Computed values

[DFT-PBE] Co8Zn5B4 (Cmmm): net magnetization = 0.0 μB per atom
[DFT-PBE] half-Heusler MnAuSb, constrained to the MnPtSb lattice: net magnetization = 1.5 μB per atom
[PBE+U] LiFeCO4 (Pnma, No. 62): net magnetization = 0.0 μB per atom
[WC] NiFe (C2/m, No. 12), -1.6% [001] uniaxial strain: net magnetization = 1.6 μB per atom [experimental value: unstrained Fe0.5Ni0.5 (alloy, Fm-3m): saturation moment per atom = 1.69 μB (experimental value quoted from Swartzendruber et al.)]
[DFT-PBE] VNbC2 (P-6m2, No. 187), under 15 GPa pressure: net magnetization = 0.1 μB per atom
[DFT-r2SCAN] FeNiB (Ima2): net magnetization = 0.9 μB per atom
[DFT-PBEsol] BaCo2Bi2O (P4/mmm, No. 123), biaxially strained by -0.75% in the (001) plane: net magnetization = 0.5 μB per atom
[DFT-PBE] Hf9WFe3P (P63/mmc): net magnetization = 0.0 μB per atom
[DFT (LDA)] VAl2Ge (P4/mmm, No. 123): net magnetization = 0.3 μB per atom
[WC] MoAs2 (Pa-3) (remark: doubtful: the run may have ended in a false, metastable or unconverged electronic or spin state): net magnetization = 0.0 μB per atom
[DFT-PBEsol] La2MnSnO6 (C2/m, No. 12), +2% [100] uniaxial strain: net magnetization = 0.5 μB per atom
[DFT-PBE] NiAs-type MnSb (P63/mmc), -2% biaxial strain in the (0001) plane: net magnetization = 1.5 μB per atom [experimental value: unstrained MnSb (P63/mmc): saturation moment per atom = 1.76 μB (extrapolated to 0 K)]